Computed values

Q: What does DFT (PBEsol) give for AuCu3-type LaSn3?
A: The B0 is 64 GPa.
In the lab, it shows a bulk modulus of 51.5 GPa (295 K, from elastic constants of the neutron phonon dispersion).

Q: What does DFT (PBEsol) give for Cu2ScGaO4 (space group #164)?
A: The B0 is 154 GPa.

Q: What does MACE-MPA-0 (machine-learned potential) give for KBiO2 (space group #166)?
A: The B0 is 67 GPa.

Q: What does MACE-MPA-0 (machine-learned potential) give for Hf2Ta3V2C7 (space group #160)?
A: The B0 is 316 GPa.

Task: estimate the PET-OMat-S (machine-learned potential) result for Mn2SbPb (space group #187).
Answer: B0 54 GPa

Q: What does SevenNet-l3i5 (machine-learned potential) give for Zr3N4 (space group #220)?
A: The B0 is 136 GPa.
Measurements on Zr3N4 (cubic (c-Zr3N4), I-43d) find a bulk modulus of 219 GPa.

Task: estimate the PET-OMat-S (machine-learned potential) result for MnFePdNi5 (space group #38).
Answer: B0 172 GPa

Task: estimate the EAM (force field) result for PdPtNi6 (space group #25).
Answer: B0 182 GPa

Q: What does DFT (PBE) give for face-centered cubic Au?
A: The B0 is 141 GPa.
Experiment gives Au (Fm-3m) a bulk modulus of 180 GPa (fcc).

Q: What does PET-OMat-S (machine-learned potential) give for CuCoNi2Al4 (space group Pmmm)?
A: The B0 is 150 GPa.

Q: What does SevenNet-0 (machine-learned potential) give for IrCu3N (space group #221)?
A: The B0 is 193 GPa.

Q: What does GFN1-xTB (tight binding) give for WSSe (space group #164)?
A: The B0 is 57 GPa.

Q: What does CHGNet 0.3.0 (machine-learned potential) give for Li2TiMoO6 (space group #25) (remark: doubtful: it relaxed to a cell whose proportions differ from the given one's by over 8%)?
A: The B0 is 80 GPa.

Task: estimate the PET-MAD-S 1.6+D3(BJ) (machine-learned potential) result for CuAlSSe (space group Cc).
Answer: B0 78 GPa

Q: What does PBE+SOC give for face-centered cubic Pd?
A: The B0 is 165 GPa.
In experiments on it, the bulk modulus is 176 GPa (cast).

Task: estimate the r2SCAN+rVV10 result for ScN (space group #194).
Answer: B0 202 GPa
In the lab, ScN (Fm-3m) shows a bulk modulus of 221 GPa (powder, synchrotron XRD in a diamond anvil cell to 53.9 GPa).

Task: estimate the PET-MAD-S 1.6+D3(BJ) (machine-learned potential) result for Ag2Al2Se3Te (space group #5).
Answer: B0 54 GPa

Q: What does PBE+D3(BJ) give for CsRbI2 (space group P4/mmm)?
A: The B0 is 13 GPa.

Q: What does PET-MAD-S 1.6 (machine-learned potential) give for Na2CdPb (space group F-43m)?
A: The B0 is 27 GPa.

Task: estimate the SevenNet-l3i5 (machine-learned potential) result for MgCd3ZnTe5 (space group #8).
Answer: B0 36 GPa

Task: estimate the DFT (PBEsol) result for C15 SrAl2.
Answer: B0 52 GPa

Task: estimate the PET-OMat-S (machine-learned potential) result for ordered CeCl1.5Br1.5 (space group #6).
Answer: B0 26 GPa

Q: What does MACE-MPA-0 (machine-learned potential) give for Ir2Cu (space group I4/mmm)?
A: The B0 is 245 GPa.

Q: What does SevenNet-0 (machine-learned potential) give for Be3ZnO3Se (space group #6)?
A: The B0 is 85 GPa.

Q: What does PET-OMat-S (machine-learned potential) give for Pt2CdSe3 (space group #164)?
A: The B0 is 55 GPa.

Task: estimate the GFN1-xTB (tight binding) result for rock-salt InP.
Answer: B0 100 GPa
Experimentally, it has a bulk modulus of 130 GPa (NaCl, high-pressure phase, extrapolated to zero pressure, ADXD).

Task: estimate the r2SCAN meta-GGA result for Pt2Cu3 (space group #164).
Answer: B0 160 GPa

Task: estimate the DFT (PBEsol) result for Ga3P2As (space group #44).
Answer: B0 80 GPa

Q: What does PET-OMat-S (machine-learned potential) give for TiNbAl2 (space group #47)?
A: The B0 is 126 GPa.

Q: What does PET-OMAD-S (machine-learned potential) give for CsCl-type CsI?
A: The B0 is 12 GPa.
Experiment gives it a bulk modulus of 12.4 GPa (single crystal, 295 K, from single-crystal elastic constants).

Q: What does MACE-MPA-0 (machine-learned potential) give for FeCoMn2 (space group Fm-3m)?
A: The B0 is 150 GPa.

Task: estimate the SevenNet-0 (machine-learned potential) result for NaLaZr2O6 (space group #25).
Answer: B0 125 GPa